First-principles data

Crystal  Space group  Case  observed  Functional  Result
ZnCd₃O₂S₂  C2  -  -  r²SCAN  volume 19 Å³/atom
ScGaAl₂N₄  P3m1  -  -  GGA-PBEsol  calculated smallest direct gap 3.065 eV
Mg₇Se₆Te  R3m  -  -  GGA-PBEsol  lowest optical phonon at the zone centre (negative if imaginary) 22.75 cm⁻¹; mean electronic relative permittivity 4.930; long-wavelength refractive index (mean over directions) 2.220
boron monophosphide (BP)  P4₂/mnm  -  BP (F-43m): volume = 11.68 Å³/atom (diffraction)  r²SCAN  volume 12 Å³/atom
CuAgCoBr₄  I4̄  -  -  PBEsol+U  hole mass (harmonic mean over directions) 0.971 m_e; largest spin moment on one atom 2.579 μB
Cd3WN4  I-42m  -  -  PET-OMAD-S (machine-learned potential)  elastic constant C44 47.35 GPa; Poisson's ratio (Hill average) 0.360; longitudinal speed of sound in a polycrystal 4.731 km/s; transverse speed of sound in a polycrystal 2.214 km/s; elastic Debye temperature 300.7 K
MnAgAu₂S₄  I4̄2m  -  -  LDA  net moment 0.2 μB/atom
MgCdO2  R3m  at 4 GPa  -  CAM-B3LYP  calculated smallest direct gap 5.267 eV